MoAs2O7 (P21/c): theory against experiment

Volume: calculated: r²SCAN+D4 14.09 Å³/atom; r²SCAN+U+rVV10 13.92 Å³/atom; r2SCAN 14.59 Å³/atom | expt.: 14.08 Å³/atom (293 K, diffraction)